DFT results

* MgAg2SnS4 (space group P-42m): PBEsol average volume per atom 23 A^3/atom
* ordered Ge0.125Si0.875 (space group P-43m, no. 215), +2.4% [111] uniaxial strain, lateral dimensions fixed: LDA calculated smallest valence-to-conduction band gap at the same k-point 0.234 eV
* intermetallic VNi (space group P21/m, no. 11): CHGNet 0.3.0 (machine-learned potential) lowest q = 0 optical phonon frequency ν_opt (minus sign if imaginary) 87.38 1/cm
* intermetallic MgScZnNi (space group F-43m, no. 216): HSE06 elastic tensor component C44 55.76 GPa, ν_VRH 0.291, longitudinal wave velocity of the polycrystalline aggregate 5.309 km/s, aggregate shear-wave velocity V_S 2.881 km/s, Θ_D (elastic) 377.5 K
* ordered SnS0.4Se0.6 (space group I4/mmm, no. 139), in the Pb5S2Se3 lattice: PBEsol average nearest-neighbor distance 2.945 Å, mean distance d_avg of the 6 nearest atoms from the Sn site 3.013 Å
* Cu2Bi2O2SSe (space group P4mm, no. 99), uniaxially strained by -2.4% along [001]: LDA calculated smallest valence-to-conduction band gap at the same k-point 0.319 eV; vs lab value: unstrained BiCuOS0.5Se0.5 (alloy, P4/nmm): band gap 0.89 eV (infrared diffuse reflectance)
* CrFe2Si (chromium iron silicide) (space group I4/mmm, no. 139): r²SCAN (remark: doubtful) net spin moment 0.5 μ_B/atom; vs lab value: CrFe2Si (Fm-3m): saturation moment per atom 0.525 μB (polycrystal, 5 K, SQUID magnetometry)
* GeNb2GaSb2 (space group P-4m2): PET-OMat-S (machine-learned potential) average volume per atom 19 A^3/atom
* AGGS (space group I-4, no. 82): r²SCAN lowest q = 0 optical phonon frequency ν_opt (minus sign if imaginary) 59.02 1/cm
* Cs2AlH5 (cesium aluminum hydride) (space group P4/mmm, no. 123): AFQMC cohesive energy 2.426 eV/atom
* MgCd2ZnS4 (magnesium cadmium zinc sulfide) (space group Pm, no. 6): r²SCAN hole conductivity effective mass (directional harmonic mean) 0.549 m_e, highest Γ-point phonon frequency of the simulation cell 354.0 1/cm
* Sc3InYN5 (space group Imm2): LDA (remark: doubtful: it includes the strain energy of another functional's geometry) formation energy per atom -1.8 eV/atom
* Ba2ScHfO6 (barium scandium hafnium oxide) (space group Fm-3m, no. 225): TM calculated bandgap energy 0.0 eV
* La2Co2AlSi (lanthanum cobalt aluminum silicide) (space group P4mm, no. 99): TM density of states N(E) averaged over approximately E_F ± 0.2 eV 0.563 states/eV per atom
* intermetallic TaPd6Al (space group P4/mmm, no. 123): EAM (force field) elastic tensor component C44 57.35 GPa, ν_VRH 0.432, longitudinal wave velocity of the polycrystalline aggregate 3.962 km/s, aggregate shear-wave velocity V_S 1.371 km/s, Θ_D (elastic) 186.4 K
* BaMgPF (space group P4/nmm), on the lattice of BaMgAsF: r²SCAN calculated bandgap energy 2.1 eV
* intermetallic MgAl5 (space group P-6m2, no. 187): MACE-MPA-0 (machine-learned potential) average volume per atom 17 A^3/atom
* intermetallic WRu2Zn (space group Fm-3m, no. 225): PBEsol (remark: without LO-TO splitting) ω_max(Γ) 246 1/cm
* CsRbInGaO4 (space group I-4, no. 82): PBEsol m_e* 0.35 m_e
* K2ThCl4IBr (space group Cm, no. 8): r²SCAN formation energy per atom -2.2 eV/atom
* InSn (space group P4/mmm), +2% uniaxial strain along [100]: PBEsol (remark: doubtful: the k-mesh, or the interpolation on it, may be too coarse) lowest q = 0 optical phonon frequency ν_opt (minus sign if imaginary) 26.67 1/cm
* intermetallic CoPtAl2 (space group Pmc21, no. 26): optB88-vdW average volume per atom 14 A^3/atom
* ZrCoGe (zirconium cobalt germanide) (space group P4/nmm, no. 129): r²SCAN density of states N(E) averaged over approximately E_F ± 0.2 eV 0.765 states/eV per atom
* Hf2Mo2SSe5Te2 (space group Pm): MS-B86bl (remark: doubtful: it includes the strain energy of another functional's geometry) formation energy per atom -0.7 eV/atom
* Ti3Ge (titanium germanide) (space group Pm-3m, no. 221): PET-MAD-S 1.6 (machine-learned potential) lowest q = 0 optical phonon frequency ν_opt (minus sign if imaginary) 184.2 1/cm
* intermetallic ZrFe4Pd (space group F-43m, no. 216): MACE-MPA-0 (machine-learned potential) bulk modulus 191 GPa
* AuCuBr6 (gold copper bromide) (space group R-3, no. 148): r²SCAN average volume per atom 27 A^3/atom
* InB3N4 (space group P-4m2, no. 115): mBEEF hole conductivity effective mass (directional harmonic mean) 0.747 m_e
* Heusler LiAg2In (space group Fm-3m): HSE06 average volume per atom 18 A^3/atom; vs lab value: volume 17.72 Å³/atom (diffraction)
* SrCaI2Br2 (space group P-1, no. 2): PBEsol formation energy per atom -2.0 eV/atom
* Al2PAs (space group I-42d): SCAN average volume per atom 22 A^3/atom
* In3Al2AsSb4 (space group R3m, no. 160): PET-MAD-S 1.6+D3(BJ) (machine-learned potential) (remark: without LO-TO splitting) ω_max(Γ) 356 1/cm